(11$\bar{2}$0) AlAs$_3$Ga$_2$ surface [P3m1, No. 156], t$_{film}$ = 10.0 Å | r²SCAN | electron affinity (EA) 4.23 eV
Bi$_2$GeTe$_4$ [R$\bar{3}$m, No. 166], 2D form, 2 ML | HSEsol | electron affinity (EA) 4.41 eV
(11$\bar{2}$0) AlGaNP surface [P3m1, No. 156], t$_{film}$ = 7.0 Å | DFT-LDA | electron affinity (EA) 4.02 eV
ClHf$_2$PS$_2$ [Pm, No. 6], 2D form, layer count 1 | rev-vdW-DF2 (remark: doubtful) | electron affinity (EA) 5.30 eV
SSeW [R3m, No. 160], 2D form, 4 ML | r²SCAN (remark: doubtful) | electron affinity (EA) 5.76 eV
(11$\bar{2}$0) CGeSi$_2$ surface [P3m1, No. 156], t$_{film}$ = 3.5 Å | GGA-PBE | electron affinity (EA) 4.36 eV
HfSn3S4Se4 [Pm], sheet, 1 layer | HSE06@PBE (remark: doubtful) | electron affinity (EA) 5.47 eV
BiScSeTe2, neutral Te vacancy (next to 1 Bi and 2 Sc) in a sheet, 20-atom cell | revTPSS (remark: doubtful) | electron affinity (EA) 4.69 eV
(100) O$_4$SnTi surface [Pmn2$_1$, No. 31], t$_{film}$ = 6.2 Å | PBEsol+U | electron affinity (EA) 5.03 eV
ordered PtS$_{0.25}$Se$_{1.75}$, 2D form | GGA-PBEsol (remark: doubtful) | electron affinity (EA) 4.37 eV
(11$\bar{2}$0) ordered In$_{0.5}$Ga$_{0.5}$Sb surface [P3m1, No. 156], t$_{film}$ = 9.1 Å | HSE | electron affinity (EA) 3.65 eV
epsilon-InSe [P-6m2], sheet, 1 layer | r2SCAN+rVV10 | electron affinity (EA) 4.27 eV [lab value: InSe (layered, R3m): electron affinity = 4.45 eV (few layers)]
(11$\bar{2}$0) ordered Ga$_{0.5}$Al$_{1.5}$O$_3$ surface [R$\bar{3}$, No. 148], t$_{film}$ = 9.7 Å | GGA-PBEsol | electron affinity (EA) 4.30 eV
(110) 3C-silicon carbide surface [F$\bar{4}$3m, No. 216], H-passivated thin film, t = 7.7 Å | DFT-LDA | electron affinity (EA) 3.03 eV
orthorhombic BiIr2NbS8 [Pmn21], ultrathin sheet, 1 layer | DFT-LDA (remark: doubtful) | electron affinity (EA) 5.85 eV
SSeSn, 2D form | GGA-PBE (remark: doubtful) | electron affinity (EA) 5.18 eV
(100) AlGaO$_6$Te surface [P$\bar{4}$2$_1$m, No. 113], t$_{film}$ = 6.9 Å | HSE06@PBE | electron affinity (EA) 6.34 eV
PtS$_2$Se$_2$Sn [C2/m, No. 12], 2D form, 2 ML | HSE06@PBE | electron affinity (EA) 4.67 eV
(010) ordered GeS$_{0.2}$Te$_{0.8}$ surface [Cm, No. 8], t$_{film}$ = 8.3 Å | revPBE | electron affinity (EA) 3.89 eV
stannous oxide [Pbcm, No. 57], 2D form, 2 ML | HSE06@PBE | electron affinity (EA) 2.86 eV [lab value: SnO (P4/nmm): electron affinity = 3.8 eV (printed film about 4 nm thick, UPS)]
Sn5ZnO6 [Pm], sheet, 1 layer | r2SCAN+D3(BJ) (remark: doubtful) | electron affinity (EA) 2.43 eV
SnPtSe4 [C2/m], sheet, 1 layer | optB88-vdW | electron affinity (EA) 4.90 eV
gallium(II) sulfide [P6$_3$mc, No. 186], 2D form, 3 ML | HSE06@PBE | electron affinity (EA) 3.64 eV
GeSiN2O [P21], (001) surface, 9.6 Å film | HSE | electron affinity (EA) 3.24 eV
(110) magnesia surface [Fm$\bar{3}$m, No. 225], t$_{film}$ = 11.9 Å | DFT-LDA | electron affinity (EA) 2.85 eV [lab value: MgO (rocksalt, Fm-3m): electron affinity = 0.85 eV (300 K)]
Li2SiO3 [Cmc21], (110) surface, 4.6 Å film | r²SCAN | electron affinity (EA) 2.07 eV
(010) ordered Ba$_{0.5}$Sr$_{0.5}$FI surface [P2$_1$/m, No. 11], t$_{film}$ = 6.8 Å | GGA-PBE | electron affinity (EA) 1.51 eV
delafossite CuInO2 [R-3m], (11-20) surface, 9.9 Å film | r2SCANh | electron affinity (EA) 3.72 eV
(11$\bar{2}$0) GaInNSb surface [R3m, No. 160], t$_{film}$ = 3.9 Å | GGA-PBEsol | electron affinity (EA) 3.66 eV
β-Si3N4 [P63/m], (0001) surface, 7.3 Å film | PW91 | electron affinity (EA) 3.93 eV [lab value: Si3N4 (amorphous): electron affinity = 2 eV]
RbBr, (001) film, about 10 Å thick, with Ag for the outermost Rb | vdW-DF-C09 | electron affinity (EA) 5.11 eV
(110) zinc-blende indium(III) antimonide surface, t$_{film}$ = 11.6 Å | GGA-PBEsol | electron affinity (EA) 3.97 eV [lab value: electron affinity = 4.59 eV (single crystal, (110) face, photoelectric threshold minus gap)]